Calculated properties

| Crystal | Symmetry | Case | Method | Computed VBM–CBM gap [eV] | experiment |
|---|---|---|---|---|---|
| ScCu5 | F-43m | - | hybrid DFT (HSE06) | 0.00 | - |
| AgCuBi2O2S2 | P-4m2 | - | N12-SX | 1.41 | - |
| LuSb2O4Cl | P4/mmm | - | TASK | 1.97 | - |
| ZnSn2O3 | P4mm | - | M06-SX | 1.78 | - |
| IrCo2NiGe4 | Pm | - | WC | 0.00 | - |
| CoP2 | Pa-3 | - | SCAN | 0.00 | CoP2 (P21/c): band gap 0.34 eV (powder, temperature dependence of resistivity) |
| C6H14AgN4O12 | P-1 | - | DFT (LDA) | 0.00 | - |
| AsOF | Cc | at 4 GPa | HSE06+D3 | 5.38 | - |
| Cd2Zn4S5Te | P3 | - | hybrid DFT (HSE06) | 2.65 | - |
| CrPt6Cu | P4/mmm | P4/mmm atomic arrangement with 33% mixed pairs | PBEsol+DMFT | 0.00 | - |
| CCl2F2 (CFC-12) | Fdd2 | at 4 GPa | PBEsol+D3 | 5.65 | - |
| ordered BaTe0.5Se0.5 | P4/mmm | - | hybrid DFT (HSE06) | 1.68 | - |